Simulation summary

Dy$_4$GaSbS$_9$ in Aea2 by rVV10 -> volume 22.4 A^3/atom [experiment: volume = 21.73 Å³/atom (293 K, diffraction)]
full-Heusler Rh$_2$MnSn by OFR2 -> volume 14.9 A^3/atom [experiment: volume = 15.20 Å³/atom (diffraction)]
Pr2Te4O11 in C2/c by vdW-DF3-opt2 -> volume 15.3 A^3/atom [experiment: volume = 15.30 Å³/atom (diffraction)]
CrB-type NbB in Cmcm by SCAN -> volume 11.4 A^3/atom [experiment: volume = 11.39 Å³/atom (diffraction)]
rutile-type NiF$_2$ by revTPSS -> volume 11.2 A^3/atom [experiment: volume = 11.11 Å³/atom (diffraction)]
rock-salt LiCl in Fm-3m by LAK -> volume 17.0 A^3/atom [experiment: volume = 17.00 Å³/atom (diffraction)]
D019 Mg$_{0.75}$Cd$_{0.25}$ by MS2 -> volume 21.2 A^3/atom
Heusler Ru$_2$MnSi by HSEsol -> volume 12.5 A^3/atom
NaCeP2Se6 in P21/c by revPBE+D3 -> volume 23.8 A^3/atom [experiment: volume = 25.52 Å³/atom (293 K, diffraction)]
monoclinic NiP$_2$ by rVV10 -> volume 15.4 A^3/atom [experiment: volume = 14.59 Å³/atom (diffraction)]
CsHoZnTe3 in Cmcm by optB86b-vdW -> volume 35.1 A^3/atom [experiment: volume = 35.31 Å³/atom (153 K, diffraction)]
ZrI$_3$ in Pmmn by DFT (LDA) -> volume 34.7 A^3/atom [experiment: ZrI3 (P63/mcm): volume = 37.78 Å³/atom (diffraction)]
Li$_2$In$_2$GeS$_6$ in Cc by DFT-PBE -> volume 23.7 A^3/atom [experiment: volume = 22.29 Å³/atom (296 K, diffraction)]
CuHg(SeO$_3$)$_2$ in P2$_1$/c by vdW-DF3-opt2 -> volume 14.7 A^3/atom [experiment: volume = 14.51 Å³/atom (293 K, diffraction)]
Er$_2$CdS$_4$ spinel by DFT-r2SCAN -> volume 24.7 A^3/atom [experiment: volume = 24.42 Å³/atom (diffraction)]
D022 NbAl$_3$ by r2SCAN-L -> volume 15.7 A^3/atom